{"formula": "Y2ScGaAlN5", "sg": "Cm, #8", "xc": "GGA-PBEsol", "electron effective mass [mₑ]": 0.36}
{"formula": "InGaBAl3N6", "sg": "Cm, #8", "xc": "LDA", "remark": "doubtful: the cells may differ in a second way, such as a distortion that only some of them made, so their differences needn't come from the stated change", "electron effective mass [mₑ]": 0.31}
{"formula": "Na3AgO (sodium silver oxide)", "sg": "Pm-3m, #221", "xc": "r²SCAN", "electron effective mass [mₑ]": 0.23}
{"formula": "antiferrodistortive SrTiO3", "observed": "electron mass = 1.5 m_e (single crystal, quantum oscillations)", "xc": "r²SCAN", "electron effective mass [mₑ]": 0.63}
{"formula": "cubic BaTiO3", "sg": "Pm-3m", "observed": "BaTiO3 (phase not stated): electron mass = 10 m_e (smallest effective mass, slightly oxygen-deficient)", "xc": "LDA", "electron effective mass [mₑ]": 0.54}
{"formula": "Na2Cd3Se2S2", "sg": "Cmm2, #35", "xc": "GGA-PBEsol", "electron effective mass [mₑ]": 0.14}
{"formula": "NaLiTa2O6 (sodium lithium tantalum oxide)", "sg": "R3, #146", "xc": "GGA-PBEsol", "electron effective mass [mₑ]": 2.41}
{"formula": "Hf3S4Se2", "sg": "Cm", "case": "sheet, 2 layers", "xc": "r²SCAN", "remark": "doubtful", "electron effective mass [mₑ]": 0.42}
{"formula": "Sn3SSe5", "sg": "R3", "case": "sheet, 2 layers", "xc": "PBE+D3(BJ)", "electron effective mass [mₑ]": 0.32}
{"formula": "In3Ga3Al4Sb10 (indium gallium aluminum antimonide)", "sg": "Pm, #6", "xc": "GGA-PBEsol", "remark": "doubtful: the gap is so narrow that the bands may be inverted", "electron effective mass [mₑ]": 0.02}
{"formula": "PbGeAs2", "sg": "Cm", "case": "sheet, 1 layer", "xc": "PBE+D3(BJ)", "electron effective mass [mₑ]": 0.19}
{"formula": "Sb2Ge3O9", "sg": "P63/m, #176", "case": "atomically thin sheet, 1 layer", "xc": "LDA", "electron effective mass [mₑ]": 5.63}
{"formula": "HfGeO4", "sg": "Cmmm, #65", "xc": "GGA-PBE", "electron effective mass [mₑ]": 0.33}
{"formula": "CuI (copper iodide)", "sg": "P3m1, #156", "case": "atomically thin sheet, 1 layer", "xc": "PBE+D3(BJ)+SOC", "electron effective mass [mₑ]": 0.39}
{"formula": "In2GaAlO6", "sg": "Cm", "xc": "r²SCAN", "electron effective mass [mₑ]": 0.25}
{"formula": "Cs2MgZnF6 (cesium magnesium zinc fluoride)", "sg": "Fm-3m, #225", "xc": "GGA-PBEsol", "electron effective mass [mₑ]": 0.48}
{"formula": "BaSrHfTiO6", "sg": "Pmmm", "xc": "LAK", "electron effective mass [mₑ]": 0.75}
{"formula": "BaSeS", "sg": "Cc", "xc": "GGA-PBEsol", "electron effective mass [mₑ]": 0.26}
{"formula": "Y2GeSiO7", "sg": "Cm", "xc": "r²SCAN", "electron effective mass [mₑ]": 0.49}
{"formula": "Al4P2AsSb", "sg": "Pm, #6", "xc": "revTPSS", "electron effective mass [mₑ]": 0.30}
{"formula": "Ba3SrCa2Mo2O12", "sg": "P-4m2, #115", "xc": "TASK", "remark": "doubtful: the result may have an error that comes from the set-up or the analysis", "electron effective mass [mₑ]": 1.05}
{"formula": "Na2InAgH4O4", "sg": "I-42m, #121", "xc": "GGA-PBE", "electron effective mass [mₑ]": 0.60}
{"formula": "YScInGaN4", "sg": "P2/m, #10", "xc": "LDA", "electron effective mass [mₑ]": 0.47}
{"formula": "SrCaBr4 (strontium calcium bromide)", "sg": "R-3m, #166", "xc": "rev-vdW-DF2", "electron effective mass [mₑ]": 0.30}